* Sr₂ZrSnO₆ (#87): DFT-PBEsol static relative permittivity 25.9
* AlNbO₄ (#14), at 3 gigapascals: PW91 calculated band gap 1.66 eV
* Cs2GeCl6 (Fm-3m): DFT-PBEsol softest optical mode frequency at q = 0 (negative if unstable) 50.05 cm⁻¹, ⟨ε_∞⟩ 2.997, direction-averaged n(0) 1.731, birefringence n_∥ − n_⊥ relative to the optic axis 0.000; vs measured: refractive index = 1.68 (I1_1, at 589 nm)
* CuAu₂Sb₂ (#139): PET-MAD-S 1.6 (machine-learned potential) (remark: without LO-TO splitting) highest-frequency Γ mode without LO–TO splitting 183 cm⁻¹
* ordered Mg₀.₂₅Zn₀.₇₅O (#156): WC calculated band gap 1.09 eV; vs measured: Mg0.25Zn0.75O (alloy, P63mc): band gap = 3.83 eV (film, optical absorption)
* InGaZnO₄ (#160), +2% biaxial strain parallel to (0001): DFT-PBEsol calculated E_g^dir 1.154 eV; vs measured: unstrained InGaZnO4 (R-3m): band gap = 3.5 eV (single crystal)
* Ga₂AlAs₃ (#44): PET-OMAD-S+D3(BJ) (machine-learned potential) (remark: without LO-TO splitting) highest-frequency Γ mode without LO–TO splitting 362 cm⁻¹
* AuNiIn (#194): DFT-PBEsol average volume per atom 15.7 Å3/atom
* Ba₂InTaO₆ (#123): DFT-PBE (remark: doubtful) m_e* 0.45 m_0
* Pb₂HgB₂O₆ (#166): HSE06@PBE calculated E_g^dir 3.452 eV
* Ba₂ZrSnO₆ (#123): DFT-PBE crystallographic density D_x 6.460 g cm⁻³, average distance from each atom to its closest neighbor 2.275 Å, a-axis lattice constant 5.939 Å, cell length c 4.231 Å, average Ba-site bond length (12 nearest neighbors) 2.977 Å
* PbSrZr2O6 (P4/mmm): DFT-PBEsol structural energy difference relative to the Cmmm form 34.61 meV atom⁻¹